DFT results

PBEsol predicts that rock-salt tin monoselenide (space group Fm$\bar{3}$m) (+1.2% uniaxial strain along [110]) (remark: doubtful; without LO-TO splitting) has a top zone-centre optical mode of 40 1/cm.
PBEsol predicts that Cd3Be3S5Te (space group P3m1) (remark: without LO-TO splitting) has a top zone-centre optical mode of 630 1/cm.
PBEsol predicts that Sn$_9$Si (tin silicide) (space group R3m) (+1% biaxial strain in the (0001) plane) (remark: without LO-TO splitting) has a top zone-centre optical mode of 312 1/cm.
MACE-MPA-0 (machine-learned potential) predicts that the Hf-Ni-Zn compound HfNiZn$_2$ (space group F$\bar{4}$3m) (on the lattice of HfPdZn2) (remark: without LO-TO splitting) has a top zone-centre optical mode of 161 1/cm.
r2SCAN predicts that BaY3Pd (space group Pm-3m) (remark: without LO-TO splitting) has a top zone-centre optical mode of 187 1/cm.
PBEsol predicts that tellurium dioxide (space group Fdd2) (remark: doubtful: it relaxed to a cell whose proportions differ from the given one's by over 8%; without LO-TO splitting) has a top zone-centre optical mode of 702 1/cm. Experimentally, TeO2 (P43212) has a highest zone-centre phonon of 786 cm⁻¹ (single crystal, 85 K, Raman scattering).
PBEsol predicts that CdInGaSe$_2$Te$_2$ (space group C2) (+2.4% uniaxial strain along [001], other dimensions held) (remark: without LO-TO splitting) has a top zone-centre optical mode of 233 1/cm.
SevenNet-0 (machine-learned potential) gives CsLiMnTe2 (space group I-4m2) (+1.6% biaxial strain in the (001) plane) (remark: not the ground state; without LO-TO splitting) a top zone-centre optical mode of 248 1/cm.
PBEsol gives cubic Laves phase NbCr$_2$ (+1.6% uniaxial strain along [001], other dimensions held) (remark: without LO-TO splitting) a top zone-centre optical mode of 403 1/cm.
GFN1-xTB (tight binding) predicts that In$_5$As$_4$Sb (space group R3m) (remark: without LO-TO splitting) has a top zone-centre optical mode of 233 1/cm.
PBEsol predicts that the Sr-Hf-Pt compound SrHfPt (space group P4/nmm) (remark: without LO-TO splitting) has a top zone-centre optical mode of 162 1/cm.
MACE-MPA-0 (machine-learned potential) gives SrNiMnZn (space group R3m) (remark: without LO-TO splitting) a top zone-centre optical mode of 245 1/cm.
PBEsol gives InGaB2N4 (space group I-42m) (remark: without LO-TO splitting) a top zone-centre optical mode of 894 1/cm.
PBEsol predicts that MgCd$_2$F$_6$ (magnesium cadmium fluoride) (space group P$\bar{3}$1m) (remark: without LO-TO splitting) has a top zone-centre optical mode of 446 1/cm.
HSE06 gives Cs2KCuF6 (space group Fm-3m) (-1.6% biaxial strain in the (111) plane) (remark: without LO-TO splitting) a top zone-centre optical mode of 499 1/cm.
PET-OMAD-S (machine-learned potential) predicts that tetragonal WO3 (space group P4/ncc) (+1.5% uniaxial strain along [110]) (remark: without LO-TO splitting) has a top zone-centre optical mode of 1039 1/cm.